DFT results

Q: What does CHGNet 0.3.0 (machine-learned potential) give for high tridymite (SiO2) (+2% biaxial strain in the (0001) plane, other dimensions held)?
A: The strain energy is 13.33 meV atom⁻¹ and the average in-plane stress (tensile positive) is 6.034 GPa.

Q: What does PBEsol give for AgInSe2 in P3m1 (remark: without LO-TO splitting)?
A: The highest-frequency Γ mode without LO–TO splitting is 214 cm^-1.
Experimentally, AgInSe2 (I-42d) has a highest zone-centre phonon of 219 cm⁻¹ (single crystal, polarised far-infrared reflectivity at room temperature).